[r2SCAN-L] orthorhombic InYO₃, at 6 GPa: volume = 12.6 A^3/atom; vs observed: InYO3 (P63cm) at ambient pressure: volume = 13.86 Å³/atom (diffraction)
[SOGGA] rhombohedral W₂TaN₃ [R32, #155]: volume = 10.2 A^3/atom
[DFT (r2SCAN)] alpha-cristobalite SiO2 [P41212]: volume = 14.3 A^3/atom; vs observed: volume = 14.11 Å³/atom (10 K, diffraction)
[DFT (r2SCAN)] rhombohedral Ga₂InTe₂ [R3m, #160]: volume = 26.8 A^3/atom
[DFT (PBEsol)] Ge2Nb2O7 [C2/m]: volume = 12.5 A^3/atom
[PET-OMat-S+D3(BJ) (machine-learned potential)] Li2HfCl6 [R-3], -1% uniaxial strain along [11-20]: volume = 21.9 A^3/atom
[DFT (r2SCAN)] ottemannite (Sn2S3) [Pnma], +1% uniaxial strain along [010]: volume = 24.9 A^3/atom; vs observed: unstrained Sn2S3 (Pnma): volume = 23.34 Å³/atom (diffraction)
[optB88-vdW] monoclinic TeSe₂ [C2, #5], at 8 GPa: volume = 23.8 A^3/atom
[r2SCAN+rVV10] monoclinic Ni₅Ta [C2/m, #12]: volume = 11.4 A^3/atom
[DFT (LDA)] NbVB2 [Amm2]: volume = 9.9 A^3/atom
[r2SCAN+rVV10] Ca6Ni3Pd2Rh [Immm]: volume = 19.9 A^3/atom
[DFT (LDA)] trigonal Mg₂CaSb₂ [P-3m1, #164]: volume = 26.9 A^3/atom; vs observed: volume = 28.51 Å³/atom (diffraction)